Computed values

VGaC2 in P63mc; PBE0; calculated lowest direct band-gap energy E_dir 2.139 eV
SnMn3 in P63/mmc, spins ferromagnetic; PBE; cell length a 5.447 Å; c lattice constant 4.314 Å; mass per unit volume 8.494 g cm⁻³; mean nearest-neighbor separation 2.530 Å; vs experiment: SnMn3 (P63/mmc): a = 5.676, c = 4.531 Å (Powder XRD of crushed crystals)
VErC2 in R-3m; PBEsol; mass per unit volume 9.006 g cm⁻³; mean nearest-neighbor separation 2.179 Å; cell length a 3.116 Å; c lattice constant 15.93 Å; average distance from the V site to its 6 nearest neighbors 2.115 Å
SnGeSiS6 in Cc; HSE06@PBE; calculated lowest direct band-gap energy E_dir 2.959 eV
Ti5CN4 in I4/m, on the lattice of Hf5CN4; r²SCAN; N(E) within ~0.2 eV of EF 0.422 states/eV per atom
ordered Ga0.5Al0.5As in Pmn21; PBE+D3(BJ); volume per atom 23.3 Å³ per atom
Hf2CSi in R-3m, on the lattice of Nb2CSi; LAK; N(E) within ~0.2 eV of EF 0.287 states/eV per atom; ⟨vF⟩ 6.470 10⁵ m/s
Co6TiSi2Ge4 in P-6m2; optB88-vdW; N(E) within ~0.4 eV of EF 0.764 states/eV per atom